First-principles data

Formula  Space group  Case  Functional  Remark  Highest zone-center phonon frequency [cm⁻¹]  observed
magnesium metagermanate ilmenite  -  -  r²SCAN  without LO-TO splitting  714  highest zone-centre phonon 719 cm⁻¹ (powder, 293 K, Raman spectroscopy)
Ni2Nb  Fd-3m  -  HSE12  without LO-TO splitting  393  -
MoTaSiC3  P3m1  -  r²SCAN  without LO-TO splitting  739  -
Rh2Re  Cmcm  P = 7.5 GPa  HSE  without LO-TO splitting  277  -
InAg5  R32  -  HSE  without LO-TO splitting  157  -
CuCsS  Cmcm  uniaxially strained by +2.4% along [010], zero transverse strain  GGA-PBEsol  without LO-TO splitting  425  -
ordered Mg0.2Zn0.8O  I-4m2  -  GGA-PBEsol  without LO-TO splitting  602  -
ordered In0.5Ga0.5S0.5Se0.5  P6_3mc  -  rVV10  without LO-TO splitting  286  -
ordered Cd0.5Hg0.5S0.5Te0.5  R3m  -3.6% (10-10) biaxial strain  r²SCAN  without LO-TO splitting  292  -
lanthanum nickel dicarbide  Amm2  -  GGA-PBEsol  without LO-TO splitting  1358  -
TlSrO6I  P312  -  GGA-PBEsol  without LO-TO splitting  671  -
NbCsI6  R-3m  -  PET-MAD-S 1.6 (machine-learned potential)  without LO-TO splitting  164  -
PbFe3  P6_3/mmc  -  HSE  without LO-TO splitting  250  -
ordered In0.2Ga0.8P0.4As0.6  R3m  P = 1 GPa  GGA-PBEsol  without LO-TO splitting  372  -
ordered YScSe1.5S0.5  Pm  -3% (001) biaxial strain, out-of-plane dimension fixed  PET-OMat-S (machine-learned potential)  without LO-TO splitting  344  -
SnSrF6  P312  -  r²SCAN  without LO-TO splitting  589  -
Rh2CuIn3  Cmmm  -  HISS  without LO-TO splitting  198  -
YCuMnGe2  I-4m2  -1.5% uniaxial strain along [110]  MACE-MPA-0 (machine-learned potential)  without LO-TO splitting  226  -
TiNH  F-43m  -  B1WC  without LO-TO splitting  1152  -
high-cristobalite aluminum orthophosphate  -  -  PBE0-1/3  without LO-TO splitting  1224  -
NbTiLa2Ge2  P-4m2  +2% (001) biaxial strain, out-of-plane dimension fixed  HISS  without LO-TO splitting  250  -
PdAu4Sn  C2/m  +1.5% biaxial strain in the (010) plane  GGA-PBEsol  without LO-TO splitting  145  -
ordered In0.8Ga0.2As  I-4  -  rev-vdW-DF2  without LO-TO splitting  230  In0.8Ga0.2As (alloy, F-43m): highest zone-centre phonon 250 cm⁻¹ (far-infrared reflectivity)
double perovskite strontium aluminum tantalate  Fm-3m  +1.2% axial strain in the [001] direction  PET-OMat-S (machine-learned potential)  without LO-TO splitting  829  -